Computed values

Na2AlH5 (P4/mmm) (+2.4% biaxial strain in the (110) plane) was studied in HSE06, where its volume equals 12 Å³/atom. Within r2SCAN+D3(BJ), Ti3S2SeTe3 (R3) is found to have a calculated band gap of 0.0 eV. hexagonal PSr (P6₃/mmc, no. 194) (wurtzite input cell) was studied in WC, where its volume equals 36 Å³/atom. As measured, PSr (P-62m) has a volume of 28.14 Å³/atom (diffraction). Within revTPSS, trigonal S₇TeW₃Zr (P3m1, no. 156) (remark: doubtful: the average over energy may be far from the value at the Fermi level itself, and can even change the other way) is found to have a density of states within about 0.4 eV of the Fermi level of 0.159 states/eV per atom. Within r2SCAN, orthorhombic NiSi (nickel monosilicide) (Pmmn, no. 59) (shear strain of +2.25% between the [001] and [010] directions) is found to have a density of states within about 0.2 eV of the Fermi level of 0.259 states/eV per atom, a mean Fermi velocity of 6.137 10⁵ m/s, an energy relative to the unstrained cell of 2.460 meV/atom and a shear stress of 3.093 GPa. M'-lutetium tantalate (P2/c, no. 13) (+2% (100) biaxial strain) was studied in PBEsol, where its calculated band gap equals 4.0 eV. 2H-niobium diselenide (P6₃/mmc, no. 194) (+1.5% [11̄00] uniaxial strain) was studied in HSE06+D3(BJ), where its volume equals 21 Å³/atom. When unstrained NbSe2 (P63/mmc) is measured, the volume is 21.44 Å³/atom (diffraction). tetragonal Co₆O₈Sn (I4/mmm, no. 139) was studied in PBE+U, where its energy of formation equals -1.3 eV/atom. Within OFR2, orthorhombic Hf₄IrZn₃ (Pmmm, no. 47) (remark: doubtful: it includes the strain energy of another functional's geometry) is found to have an energy of formation of -0.4 eV/atom. Within PBEsol, hexagonal Co₃Cu (P6̄m2, no. 187) is found to have a volume of 11 Å³/atom. Within HSE06, monoclinic Hg₂S₃Sn₄Te₃ (Pm, no. 6) is found to have a calculated smallest direct gap of 0.976 eV. tetragonal Au₃Mn (I4/mmm, no. 139) was studied in MACE-MPA-0 (machine-learned potential) (remark: not the ground state), where its shear modulus (Hill average) equals 27.29 GPa, its Young's modulus (Hill average) equals 76.21 GPa, its elastic constant C11 equals 143.7 GPa, its elastic constant C12 equals 107.7 GPa, its elastic constant C13 equals 112.7 GPa and its elastic constant C33 equals 147.6 GPa. Within r2SCAN, hexagonal Co₃Ni (P6₃/mmc, no. 194) is found to have a density of states within about 0.2 eV of the Fermi level of 0.544 states/eV per atom, a spin polarisation near the Fermi level of -55.59 % and a largest spin moment on one atom of 1.848 μB. Hf4ZrIr5 (P4/mmm) was studied in PET-OMat-S (machine-learned potential) (remark: without LO-TO splitting), where its top optical phonon equals 181 cm-1. orthorhombic GeH₃Cl (chlorogermane) (Cmc2₁, no. 36) was studied in HSE06+D3, where its lattice constant a equals 7.234 Å, its lattice constant b equals 5.607 Å, its lattice constant c equals 8.392 Å, its density equals 2.168 g/cm³, its mean distance to the nearest neighbour equals 1.651 Å and its shortest distance from Ge to its first shell of neighbours equals 1.515 Å. Fe4CuAl5 (P4/mmm) was studied in rMS-RPBEl, where its net moment equals 0.2 μB/atom. Within PET-MAD-S 1.6 (machine-learned potential), trigonal MoN₄Ru₂Ti (P3̄m1, no. 164) (at 9 gigapascals) is found to have a volume of 9 Å³/atom. ZnCN2 (R-3m) (+2% uniaxial strain along [1-100]) was studied in vdW-DF2, where its energy relative to the unstrained cell equals 1.573 meV/atom and its uniaxial stress, positive in tension equals 1.778 GPa. Ga2B3As3Sb2 (Imm2) was studied in r2SCAN, where its density of states within about 0.2 eV of the Fermi level equals 0.035 states/eV per atom. Within BLYP, GeBi2Se2Te2 (R-3m) (at 2 GPa) is found to have a density of states within about 0.2 eV of the Fermi level of 0.429 states/eV per atom. Within PBEsol, rhombohedral CHf₃N₂Zr (R3m, no. 160) (+3% [112̄0] uniaxial strain) is found to have a density of states within about 0.2 eV of the Fermi level of 0.427 states/eV per atom, an energy relative to the unstrained cell of 7.393 meV/atom and a uniaxial stress, positive in tension of 7.920 GPa. VMoNi8 (Pmmm) was studied in SG4, where its calculated band gap equals 0.0 eV. Within SevenNet-0 (machine-learned potential), trigonal Ag₃Bi₂Ce (P3̄m1, no. 164) is found to have a lowest optical phonon at the zone centre (negative if imaginary) of 41.27 cm⁻¹. Within rVV10, monoclinic AlCl₂Ge₈H₁₉N₂ (P2₁, no. 4) is found to have a lowest optical phonon at the zone centre (negative if imaginary) of 15.38 cm⁻¹.